Calculated properties

DFT (PBEsol) run on orthorhombic SnNa2I2Cl2 (space group Cmmm, #65) finished: electron effective mass m* = 0.47 m₀
r2SCAN+D3(BJ)-ATM run on cubic InCuAgY (space group F-43m, #216), neutral Cu_Y center, 32-atom supercell finished: average DOS within approximately ±0.4 eV of the Fermi level = 0.372 states/eV per atom
DFT (r2SCAN) run on orthorhombic Zn6CuIr (space group Pmm2, #25) finished: average DOS within approximately ±0.4 eV of the Fermi level = 0.282 states/eV per atom
PET-OMat-S (machine-learned potential) run on Ir2CoPt (space group P4mm) finished: K0 = 232 GPa
hybrid DFT (HSE06) run on orthorhombic MoY3C3 (space group Cmcm, #63) finished: average DOS within approximately ±0.4 eV of the Fermi level = 0.352 states/eV per atom
PET-OMAD-S+D3(BJ) (machine-learned potential) run on Hg2Zn3Te5 (space group I-4m2), (100) surface, 8.8 Å film finished: surface energy γ = 0.48 J/m2
hybrid DFT (HSE06) run on ZnCN2 (space group I-42d) finished: a = 8.950 Å, c lattice constant = 5.367 Å [expt.: a = 8.805, c = 5.433 Å (single crystal, 293 K, single-crystal X-ray diffraction)]
r2SCAN+SOC run on hexagonal InNbTaC (space group P-6m2, #187), neutral Ta_i center, 32-atom supercell finished: average DOS within approximately ±0.4 eV of the Fermi level = 0.397 states/eV per atom